Within r2SCAN+D3(BJ), 1T-stannic selenide (+5.4% [1-100]/[0001] shear strain) is found to have an average nearest-neighbor distance ⟨d_NN⟩ of 2.706 angstrom, a shortest Sn nearest-neighbour distance of 2.706 angstrom and a longest Sn–neighbour distance in the first coordination sphere of 2.725 angstrom. A two-dimensional structure of AgBiClP (+1% equibiaxial in-plane strain) was studied in DFT-LDA (remark: doubtful), where its electron work function equals 4.02 eV. Pb5CdTe6 (space group C2/m) (+1.5% uniaxial strain along [010]) was studied in GGA-PBE (remark: without LO-TO splitting), where its top zone-centre optical mode equals 111 cm⁻¹. 4H-carborundum ((0001) in-plane biaxial strain of +1%) was studied in GGA-PBE (remark: without LO-TO splitting), where its top zone-centre optical mode equals 885 cm⁻¹. As measured, unstrained SiC (3C (zinc blende), F-43m) has a highest zone-centre phonon of 797.5 cm⁻¹ (292 K, FTIR reflectance). Al3GaS4 (space group I-42m, No. 121) (pressure: 5 GPa) was studied in rev-vdW-DF2, where its cell volume per atom equals 18.6 A^3/atom. In7AlP7As (space group Pm) (+1.5% biaxial strain in the (001) plane) was studied in r²SCAN, where its longest In–neighbour distance in the first coordination sphere equals 2.642 angstrom and its strain perpendicular to the (001) plane equals -0.828 %. Within r²SCAN, Nb3O9Pb2Sn (space group P-3m1, No. 164) is found to have a formation energy of -2.12 eV/atom. Within rVV10, Cd3O8Sn5 (space group Cm, No. 8) is found to have a cell volume per atom of 18.4 A^3/atom. Co4MnP4W3 (space group Pm, No. 6) ((010) in-plane biaxial strain of +1.6%) was studied in GGA-PBEsol (remark: doubtful), where its average in-plane normal stress (+ tensile, − compressive) equals 4.458 GPa. Ba3SrTaNbO9 (space group P3m1) was studied in MACE-MPA-0 (machine-learned potential), where its cell volume per atom equals 16.2 A^3/atom. NbTa5 (space group P2/m, No. 10) (+1.5% (001) biaxial strain, out-of-plane dimension fixed) was studied in r2SCAN+rVV10, where its density of states within about 0.2 eV of the Fermi energy equals 1.278 states/eV per atom. Within AM05, Ca2HfO6Zr (space group Fm-3m, No. 225) (at the lattice parameters of Pb2HfZrO6) is found to have a calculated minimum direct band gap of 3.383 eV. Within r2SCAN+rVV10, a two-dimensional structure of GeSe2Sn (+3% equibiaxial in-plane strain) is found to have a calculated minimum direct band gap of 1.605 eV. S4SnZr (space group P-3m1, No. 164) was studied in PBE+D3(BJ), where its harmonic average of the effective mass of holes over crystal directions equals 0.690 mₑ. Within MACE-MPA-0 (machine-learned potential), Ge3Si (space group P-6m2, No. 187) (uniaxial strain ε = -1% along [1-100]) is found to have a cell volume per atom of 22.6 A^3/atom. Within SCAN, PdRh (space group P4/mmm, No. 123) (uniaxial strain ε = -2.4% along [110]) is found to have a cell volume per atom of 14.0 A^3/atom. trigonal Te (space group P3121) (-2% biaxial strain in the (0001) plane) was studied in PBE+D3(BJ) (remark: without LO-TO splitting), where its top zone-centre optical mode equals 124 cm⁻¹. In experiments on unstrained Te (P3221), the highest zone-centre phonon is 141 cm⁻¹ (Raman at room temperature). Cu5Ir (space group C2/m, No. 12) (at the lattice parameters of NiCu5) was studied in vdW-DF, where its calculated band-gap energy equals 0.00 eV. Within GW (G₀W₀@PBE), ZrO2 (space group P42/nmc) (-3% biaxial strain in the (100) plane) is found to have a calculated minimum direct band gap of 5.440 eV. When ZrO2 (tetragonal, P42/nmc) is measured, the smallest direct gap is 5.87 eV (film, nanostructure, 5 nm layers in Al2O3 nanolaminate, Al2O3 absorption subtracted, optical transmission and reflection). Within GGA-PBEsol, Co3Mo (space group Pm-3m, No. 221) (at the lattice parameters of TaCo3) is found to have an average nearest-neighbor distance ⟨d_NN⟩ of 2.537 angstrom and a mean distance between the molybdenum site and the 12 closest atoms of 2.537 angstrom. Within SevenNet-0+D3(BJ) (machine-learned potential), dirhodium trioxide (space group R-3c, No. 167) ((0001) in-plane biaxial strain of +1.6%) is found to have a lowest zone-centre optic mode frequency (negative when imaginary) of 115.8 cm⁻¹. Within PET-OMat-S (machine-learned potential), Ga3La (space group Pm-3m, No. 221) is found to have a formation energy of -0.48 eV/atom. Within HSE06@PBE, Mg2N4SiSn (space group C2, No. 5) (pressure: 4 GPa) is found to have a calculated minimum direct band gap of 3.695 eV. Within GGA-PBE, HfNbO8Si2 (space group P2, No. 3) is found to have a cell volume per atom of 11.1 A^3/atom.